Crystal	Space group	System	Functional	Remark	Result	measured
GaIn2As3	P3m1, trigonal	-	GFN1-xTB (tight binding)	-	volume 26.1 Å³ per atom	-
Ga4SnSe7	Pc, monoclinic	-	vdW-DF-C09	-	theoretical smallest direct gap 1.763 eV	band gap = 2.55 eV
Sc2PbB2O7	R32, rhombohedral	-	r2SCAN+rVV10	-	electron effective mass 0.97 electron masses	-
In2Ga3AlP6	Cm	+1.6% biaxial strain in the (100) plane	PBEsol	-	hole mass (harmonic mean over directions) 0.244 m_e; energy relative to the unstrained cell 5.255 meV/atom; mean in-plane stress, positive in tension 2.442 GPa	-
stannic oxide (SnO2)	C2221, orthorhombic	-	SevenNet-0 (machine-learned potential)	-	volume 23.7 Å³ per atom	SnO2 (P42/mnm): volume = 11.91 Å³/atom (diffraction)
Hg2SSe	R-3m	-	MS2	doubtful: it includes the strain energy of another functional's geometry	formation energy -0.06 eV per atom	-
NbRuO4	Cmmm, orthorhombic	-	r2SCAN	-	formation energy -2.04 eV per atom	-
Ba2TiSnO6	Amm2	+1.6% uniaxial strain along [100]	PET-OMat-S (machine-learned potential)	-	volume 14.3 Å³ per atom	-
AgAuCsCl3	Ama2, orthorhombic	ε_biax = +1.2% in the (001) plane	MACE-MPA-0 (machine-learned potential)	-	energy relative to the unstrained cell 0.476 meV/atom; mean in-plane stress, positive in tension 0.177 GPa	-
Zr8CaBa7O24	Pm-3m, cubic	-	PBE	-	theoretical smallest direct gap 3.188 eV	-
MoSTe	R3m, rhombohedral	-	PBEsol	-	volume 20.6 Å³ per atom	-
Ru2HfSrGe2	Pmn21, orthorhombic	-	LAK	-	density of states within about 0.4 eV of the Fermi level 0.542 states/eV per atom	-